Within HSE06, Na$_{2}$O$_{6}$TeZr [R3] is found to have a calculated least direct gap of 4.86 eV and a calculated band gap with spin-orbit coupling of 4.73 eV.
Ag$_{2}$CdS$_{2}$Se$_{2}$Sn [C2] was studied in HSE06, where its calculated least direct gap equals 1.20 eV and its calculated band gap with spin-orbit coupling equals 1.16 eV.
Within HSE06, N$_{2}$TeZr$_{2}$ [C2/c] is found to have a calculated least direct gap of 1.63 eV and a calculated band gap with spin-orbit coupling of 1.45 eV.
K$_{2}$Se$_{4}$Zn$_{3}$ [P-4m2] was studied in HSE06, where its calculated least direct gap equals 2.16 eV. In experiments on K2Se4Zn3 (P2/c), the band gap is 2.97 eV (powder, diffuse reflectance).